DFT results

Formula	Symmetry	Case	Theory	Remark	Result	measured
skutterudite LaRu4As12	-	-	DFT (PBE)	-	volume 18.7 Å³ per atom	-
B2 lead monotelluride	-	on the lattice of InTe	PW91	-	density of states within about 0.2 eV of the Fermi level 0.618 states/eV per atom; mean Fermi velocity 6.868 10⁵ m/s	-
Ag2CoAl	P3m1, no. 156	at 2.5 GPa	DFT (r2SCAN)	-	lattice constant a 2.803 Å; lattice constant c 8.663 Å; density 8.496 g/cm³; mean distance to the nearest neighbour 2.583 Å; mean distance from the Co site to its 12 nearest neighbours 2.688 Å	-
2H-gallium monosulfide	-	-1.5% biaxial strain in the (0001) plane	PBE+D3	-	volume 21.7 Å³ per atom	unstrained GaS (P63/mmc): volume = 21.57 Å³/atom (diffraction)
Pt2ZnSn	F-43m	at 12 GPa	DFT (PBE)	-	density of states within about 0.2 eV of the Fermi level 0.432 states/eV per atom; mean Fermi velocity 7.776 10⁵ m/s	-
ordered Ta0.25Nb0.75O2	Pmmm, no. 47	-1% biaxial strain in the (010) plane	SevenNet-0 (machine-learned potential)	-	volume 12.0 Å³ per atom	-
K3Na11Co2O9	P3, no. 143	-	DFT (r2SCAN)	-	net magnetic moment 0.24 μB per atom	-
L10 CoPt	P4/mmm, no. 123	-	DFT (PBEsol)	-	volume 12.9 Å³ per atom	volume = 13.34 Å³/atom (diffraction)
ordered W0.25Mo0.75Te2	P-6m2, no. 187	+1% uniaxial strain along [0001]	rev-vdW-DF2	doubtful	hole mass (harmonic mean over directions) 0.639 m_e	-
AgPdSn	I4/mmm, no. 139	-	DFT (r2SCAN)	-	density of states within about 0.2 eV of the Fermi level 0.320 states/eV per atom	-
Nb3Sb	Pm-3n	-2% biaxial strain in the (111) plane	DFT (PBEsol)	-	density of states within about 0.2 eV of the Fermi level 0.552 states/eV per atom; energy relative to the unstrained cell 14.00 meV/atom; mean in-plane stress, positive in tension -6.516 GPa	-
FeBi2Se4	-	two-dimensional structure, +1.5% biaxial strain in its plane	MS2	-	density of states within about 0.2 eV of the Fermi level 0.414 states/eV per atom; spin polarisation near the Fermi level -74.31 %; largest spin moment on one atom 3.276 μB	-